DFT results

## NbTaZr₂O₈F₂ in P2, monoclinic, (001) biaxial strain, ε = +2.25%
HSE06 results
calculated smallest direct gap: 4.892 eV
energy relative to the unstrained cell: 12.56 meV/atom
mean in-plane stress, positive in tension: 6.497 GPa

## AlB2-type MgB₂ in P6/mmm, hexagonal
LDA results
volume: 9 Å³ per atom
observed: volume 9.68 Å³/atom (diffraction)

## rock-salt ZrC, (110) biaxial strain, ε = +1.5%
WC results
density of states within about 0.2 eV of the Fermi level: 0.157 states/eV per atom
mean Fermi velocity: 5.412 10⁵ m/s

## Cu₂BeCl₄ in I4̄2m, tetragonal, at 16 gigapascals
r2SCAN results
lattice constant a: 4.654 Å
lattice constant c: 9.968 Å
density: 4.275 g/cm³
mean distance to the nearest neighbour: 2.031 Å